Computed values

Crystal & Symmetry & System & measured & Method & Remark & Result \\
\hline
Ge$_{7}$Si & P3m1 & - & - & r2SCAN+D3(BJ) & doubtful: it includes the strain energy of another functional's geometry & energy of formation 0.0 eV per atom \\
alpha-quartz SiO$_{2}$ & P3$_{1}$21 & - & volume = 12.55 Å³/atom (diffraction) & AM05 & - & volume 13 Å³ per atom \\
AgAlO$_{2}$ & P6$_{3}$/mmc & under biaxial strain of +0.5% in the (0001) plane & - & HSE06@PBE & - & calculated smallest direct gap 4.307 eV \\
Ge$_{5}$Sn & P2/m & +2.4% biaxial (001) strain at constant perpendicular cell length & - & PBEsol & - & mean distance to the nearest neighbour 2.529 Å; shortest distance from Ge to its first shell of neighbours 2.481 Å; longest distance from Ge to its first shell of neighbours 2.652 Å \\
luzonite-type In$_{3}$GaAs$_{4}$ & P$\bar{4}$3m & - & - & PET-OMat-S (machine-learned potential) & - & Vickers hardness (empirical estimate) 4.068 GPa; longitudinal speed of sound in a polycrystal 4.057 km/s; transverse speed of sound in a polycrystal 2.262 km/s; elastic Debye temperature 246.5 K \\
NaBiS$_{2}$ & R$\bar{3}$m & uniaxial strain ∥ [11$\bar{2}$0]: +1% & - & r2SCAN & - & volume 24 Å³ per atom \\
TiSnS$_{4}$ & - & two-dimensional structure, strained +2% along both in-plane axes & - & PBE & - & energy relative to the unstrained cell 6.603 meV/atom; mean in-plane stress, positive in tension 1.488 N/m \\
W2MoO9 & Cmmm & -1.6% biaxial strain in the (001) plane & - & PBEsol & doubtful: the gap is so narrow that the bands may be inverted & mean electron mass 0.22 electron masses \\
B1 CdTe & - & under biaxial strain of -4.5% in the (001) plane & unstrained CdTe (F-43m): volume = 34.01 Å³/atom (diffraction) & rSCAN & - & volume 27 Å³ per atom \\
Ba$_{2}$CdO$_{3}$ & C2/c & - & - & PBEsol & - & volume 19 Å³ per atom \\
BaO$_{2}$ & Pnma & - & - & r2SCAN & - & energy relative to the I4/mmm structure 23.04 meV/atom \\
WMoSi$_{4}$ & P2 & under biaxial strain of +1.5% in the (100) plane & - & PBEsol & - & energy relative to the unstrained cell 9.353 meV/atom; mean in-plane stress, positive in tension 7.362 GPa \\
CsNa$_{7}$Mn$_{2}$O$_{6}$ & C2/m & - & - & PBE+U & - & lattice constant a 11.46 Å; lattice constant b 4.345 Å; lattice constant c 11.25 Å; β of the conventional cell 90.60 ° \\
ZrNbMn & Imma & uniaxial strain ∥ [001]: +1.6% & - & PBE & - & net moment 0.1 μB per atom \\
ZnSe & - & - & band gap = 2.71 eV (298 K) & r2SCAN+D4 & - & calculated band gap 1.9 eV \\
delta-TaN & Fm$\bar{3}$m & - & density = 15.6 g/cm³ (δ, fcc), a = 4.358 Å (powder) & PBE & - & density 14.99 g/cm³; mean distance to the nearest neighbour 2.210 Å; lattice constant a 4.421 Å; mean distance from the Ta site to its 6 nearest neighbours 2.210 Å \\
Ce$_{2}$TiO$_{6}$ & P$\bar{3}$m1 & - & - & SevenNet-l3i5 (machine-learned potential) & - & shear modulus (Hill average) 69.17 GPa; Young's modulus (Hill average) 184.3 GPa; elastic constant C11 262.0 GPa; elastic constant C12 143.8 GPa; elastic constant C13 144.8 GPa; elastic constant C33 257.7 GPa \\
Pd$_{2}$PtNiGe$_{2}$ & P$\bar{6}$m2 & - & - & PBE & doubtful: it includes the strain energy of another functional's geometry & energy of formation -0.3 eV per atom \\
LuScSi$_{2}$O$_{7}$ & C2 & under biaxial strain of -0.8% in the (010) plane & - & PBEsol & - & longest distance from Si to its first shell of neighbours 1.641 Å; strain normal to the (010) plane 0.883 % \\
TiSiC$_{2}$ & P6$_{3}$mc & - & - & PET-OMat-S (machine-learned potential) & - & energy of formation -0.1 eV per atom \\
Si3C2Ge & Cm & at 6 GPa & - & GFN1-xTB (tight binding) & - & density of states within about 0.4 eV of the Fermi level 0.195 states/eV per atom \\
cubic BaRuO$_{3}$ & - & uniaxial strain ∥ [111]: -1% & unstrained BaRuO3 (3C cubic perovskite, Pm-3m): saturation moment per atom = 0.16 μB & PBE & doubtful & net moment 0.3 μB per atom \\
Ni$_{2}$InAl & P4/mmm & - & - & PBE & - & lowest optical phonon at the zone centre (negative if imaginary) 58.57 cm⁻¹ \\
Ga$_{6}$N$_{5}$As & Cm & - & - & PBEsol & - & volume 13 Å³ per atom \\
Na$_{3}$CuO$_{3}$ & P4$_{2}$/mnm & under biaxial strain of -1.5% in the (110) plane & - & PBEsol & - & energy relative to the unstrained cell 2.786 meV/atom; mean in-plane stress, positive in tension -2.090 GPa \\
NbNiCo$_{2}$ & P4/mmm & keeping the NbRhCo$_{2}$ lattice & - & r2SCAN & - & density of states within about 0.2 eV of the Fermi level 0.343 states/eV per atom; mean Fermi velocity 3.523 10⁵ m/s; spin polarisation near the Fermi level -75.00 %; largest spin moment on one atom 0.775 μB \\
HfZrWC & P$\bar{6}$m2 & uniaxial strain ∥ [0001]: -2% & - & r2SCAN & - & volume 16 Å³ per atom \\
Ag$_{2}$ZnSiH$_{8}$ & P3m1 & keeping the Ag$_{2}$ZnGeH$_{8}$ lattice & - & r2SCAN & - & mean distance to the nearest neighbour 1.603 Å; mean distance from the Si site to its 4 nearest neighbours 1.496 Å \\
WNi & P4/mmm & - & - & LDA & - & lowest optical phonon at the zone centre (negative if imaginary) 168.4 cm⁻¹ \\
ZnSnS$_{2}$ & P4mm & - & - & rev-vdW-DF2 & - & energy of formation -0.4 eV per atom \\
Y$_{3}$AlO$_{6}$ & Cm & +2.4% biaxial (001) strain at constant perpendicular cell length & - & PBEsol & - & mean distance to the nearest neighbour 2.031 Å; shortest distance from Y to its first shell of neighbours 2.112 Å; longest distance from Y to its first shell of neighbours 2.785 Å \\
wurtzite AlN & P63mc & +2% biaxial strain in the (0001) plane, other dimensions held & - & MEAM (force field) & - & energy relative to the unstrained cell 13.03 meV/atom; mean in-plane stress, positive in tension 9.509 GPa \\